{"compound": "WMg3O6", "space_group": "P2_1/c, no. 14", "method": "r²SCAN+U", "volume per atom [Å^3/atom]": 10}
{"compound": "TeS2O8", "space_group": "P-1", "method": "r²SCAN+rVV10", "volume per atom [Å^3/atom]": 13}
{"compound": "GaScO3", "space_group": "C2/m, no. 12", "method": "r²SCAN", "volume per atom [Å^3/atom]": 12}
{"compound": "Ba5YO6", "space_group": "C2/m", "method": "r²SCAN", "volume per atom [Å^3/atom]": 20}
{"compound": "TeSeO4", "space_group": "Pnma, no. 62", "method": "HSE06", "volume per atom [Å^3/atom]": 17, "lab value": "TeSeO4 (P1): volume 15.14 Å³/atom (diffraction)"}
{"compound": "Ag2Ni2Mn3FePd2P6O24", "space_group": "C2, no. 5", "method": "r²SCAN+U", "volume per atom [Å^3/atom]": 11}
{"compound": "Sc4P3", "space_group": "R-3m", "method": "r²SCAN", "volume per atom [Å^3/atom]": 20}
{"compound": "Pd2Pb4Bi5", "space_group": "I4/mmm", "method": "optB86b-vdW", "volume per atom [Å^3/atom]": 28}
{"compound": "CuLiO2", "space_group": "P2_1/c, no. 14", "method": "HSE06", "volume per atom [Å^3/atom]": 9}
{"compound": "PtLi2As", "space_group": "F-43m, no. 216", "method": "r²SCAN", "volume per atom [Å^3/atom]": 14}
{"compound": "Al4Zr8C11", "space_group": "P6_3/mmc, no. 194", "method": "r²SCAN", "volume per atom [Å^3/atom]": 12}
{"compound": "CuNaF4", "space_group": "I4/mcm, no. 140", "method": "r²SCAN", "volume per atom [Å^3/atom]": 12}